Computed values

r2SCAN+rVV10 run on Fe2NiGa inverse Heusler alloy finished: magnetic moment = 1.31 μB per atom; vs experiment: saturation moment per atom = 1.222 μB (inverse Heusler, Hg2CuTi type, SQUID magnetometry)
DFT-HSE06 run on MgCdHgCuO4 (Cm) finished: magnetic moment = 0.12 μB per atom
HISS run on cubic MoZn4 (Im-3m) finished: magnetic moment = 0.80 μB per atom
DFT-PBEsol run on monoclinic NiCuAg2 (C2/m) finished: magnetic moment = 0.05 μB per atom
DFT-HSE06 run on cubic TiFeCoSi (F-43m) (remark: doubtful) finished: magnetic moment = 0.25 μB per atom; vs experiment: saturation moment per atom = 0.3108 μB (magnetometry)
DFT-PBEsol run on rhombohedral RbCeS2 (R-3m) finished: magnetic moment = 0.25 μB per atom
DFT-r2SCAN run on AlNi3Pt4 (I4/mmm) finished: magnetic moment = 0.44 μB per atom
DFT-r2SCAN run on tetragonal Cu4MnSe4 (I-42m) finished: magnetic moment = 0.36 μB per atom
MS1 run on monoclinic VF2Cl2 (P2/c), at 6 GPa finished: magnetic moment = 0.20 μB per atom
DFT (LDA) run on rhombohedral Zr2VAl3 (R-3m) finished: magnetic moment = 0.00 μB per atom
DFT-PBEsol run on rhombohedral NiPtF6 (R-3), +0.75% biaxial strain in the (10-10) plane finished: magnetic moment = 0.25 μB per atom; vs experiment: unstrained NiPtF6 (LiSbF6 type, R-3): saturation moment per atom = 0.136 μB (4.2 K, magnetization vs 1/H)
DFT-HSE06 run on tetragonal MnGaGe (P4/nmm) finished: magnetic moment = 1.27 μB per atom; vs experiment: saturation moment per atom = 0.5533 μB (4.2 K, saturation magnetization)